DFT results

crystal; symmetry; case; lab value; functional; result
scandium tin fluoride (Sc₂SnF₈); Cmc2₁, orthorhombic; -; -; r²SCAN+rVV10; ΔEf -3.75 eV/atom
rubidium potassium rhodium oxide (Rb₂K₂RhO₄); C2/m, monoclinic; -; -; DFT-r2SCAN; cell volume per atom 20.0 Å^3/atom
vanadium beryllium boride (V₂BeB₂); P4/mbm, tetragonal; -; -; DFT-r2SCAN; cell volume per atom 8.9 Å^3/atom
lithium silver fluoride (LiAgF₃); Pca2₁, orthorhombic; -; -; DFT-r2SCAN; ΔEf -2.02 eV/atom
uranium rhenium boride (UReB₄); Cmmm, orthorhombic; no spin; -; DFT-r2SCAN; ΔEf -0.56 eV/atom
Ca1 H2 Hf1 O4; Fdd2, orthorhombic; -; -; r²SCAN+rVV10; net magnetic moment μ 0.00 μ_B/atom
MoF4; Fddd; -; -; r²SCAN+rVV10; "maximum on-site magnetic moment 1.21 Bohr magnetons; magnetization 0.41 T; ferromagnetic stabilization energy relative to the lowest competing magnetic order 2 meV per magnetic atom"
yttrium copper cobalt oxide (Y₂CuCoO₆); P2₁/m, monoclinic; -; -; r²SCAN+U; net magnetic moment μ 0.00 μ_B/atom
lithium chromium oxide (LiCrO₂); P6₃mc, hexagonal; -; -; r²SCAN+rVV10; net magnetic moment μ 0.00 μ_B/atom
Eu2HfO4; P21/c; -; -; r²SCAN+U, with Eu²⁺ and U = 5 eV; "bottom of the unoccupied 4f states (r2SCAN+U) 12.9 eV; highest filled 4f level in r2SCAN+U 2.3 eV"
lithium manganese chloride (LiMn₂Cl₄); P3̄m1, trigonal; -; -; r²SCAN+U+rVV10; calculated band gap 2.19 eV
zirconium zinc boride (Zr₂ZnB₂); P6₃/mmc, hexagonal; -; -; DFT-r2SCAN; "D_calc 6.34 g/cc; E_coh 5.74 eV/atom; Fermi-level density of states 0.16 per eV per atom"
MnF4; Cmce; -; -; r²SCAN+U; "maximum altermagnetic splitting ΔE_max 0.07 eV; mean altermagnetic band splitting 0.015 eV; energy of the lowest non-altermagnetic order relative to the lowest altermagnetic order -0.2 meV per magnetic atom"
zinc nitride (Zn₃N₂); P6/mmm, hexagonal; -; Zn3N2 (cubic anti-bixbyite, Ia-3): optical gap = 1.35 eV (film, optical transmittance and reflectance); DFT-r2SCAN; calculated band gap 0.41 eV
UReB3; P63/mmc; -; -; DFT-PBE; "D_calc 13.33 g/cc; ΔE vs. competing phases -53 meV per atom; E_coh 7.13 eV/atom; Fermi-level density of states 0.64 per eV per atom"
CoAsO4; Pmn21; -; -; r²SCAN+U; "D_calc 5.02 g/cc; ΔE vs. competing phases 130 meV per atom"
MnTcBr6; P-31m; -; -; r²SCANh; calculated band gap 2.09 eV
gadolinium indium fluoride (GdInF₆); R3̄, rhombohedral; -; -; DFT-r2SCAN; cell volume per atom 18.9 Å^3/atom
Na3VCl6; P63/mcm; -; -; r²SCAN+rVV10; ΔEf -1.95 eV/atom
niobium iodide (NbI₃); C2/m, monoclinic; -; -; r²SCAN+rVV10; ΔEf -0.59 eV/atom
KCrI2F2; P-62m; -; -; r²SCAN+U; "maximum on-site magnetic moment 2.48 Bohr magnetons; magnetization 0.00 T; ferromagnetic stabilization energy relative to the lowest competing magnetic order -15 meV per magnetic atom"
yttrium niobium beryllium sulfide (Y₂NbBe₄S); P3m1, trigonal; -; -; DFT-r2SCAN; net magnetic moment μ 0.10 μ_B/atom
barium lanthanum tantalum oxide (Ba₂LaTaO₆); P2₁/c, monoclinic; -; -; DFT-r2SCAN; ΔEf -3.38 eV/atom
Br1 Cu3 S3 Te1; R3m, rhombohedral; -; -; r²SCAN+rVV10; net magnetic moment μ 0.00 μ_B/atom
cesium yttrium fluoride (Cs₃YF₆); R3̄c, rhombohedral; -; -; DFT-r2SCAN; "D_calc 4.17 g/cc; ΔE vs. competing phases 9 meV per atom; E_coh 4.70 eV/atom"
intermetallic Au₃Al₄; I4/mmm, tetragonal; -; -; DFT-r2SCAN; cell volume per atom 17.3 Å^3/atom
barium chromium arsenide (BaCr₂As₂); I4/mmm, tetragonal; -; ordered moment = 1.88 μB (ThCr2Si2 type tetragonal, for Cr, 2 K, powder neutron diffraction); DFT-r2SCAN; "maximum on-site magnetic moment 3.17 Bohr magnetons; magnetization 0.00 T; magnitude of the spin polarisation P at the Fermi energy 0.0 %; ferromagnetic stabilization energy relative to the lowest competing magnetic order -134 meV per magnetic atom"
N2 Te1 U2; I4/mmm, tetragonal; -; -; DFT-PBE; ΔEf -1.32 eV/atom
lead lanthanum iodide (PbLa₄I₅); C2/m, monoclinic; -; -; DFT-r2SCAN; cell volume per atom 41.3 Å^3/atom
K2Li3AlSe4; C222; -; -; DFT-PBE; ΔEf -1.25 eV/atom
intermetallic Ca₂MgNi₂; P4/mbm, tetragonal; -; -; DFT-r2SCAN; "D_calc 3.48 g/cc; E_coh 3.06 eV/atom; Fermi-level density of states 0.67 per eV per atom"
RbCo2F7; I41/amd; -; -; r²SCAN+U; net magnetic moment μ 0.00 μ_B/atom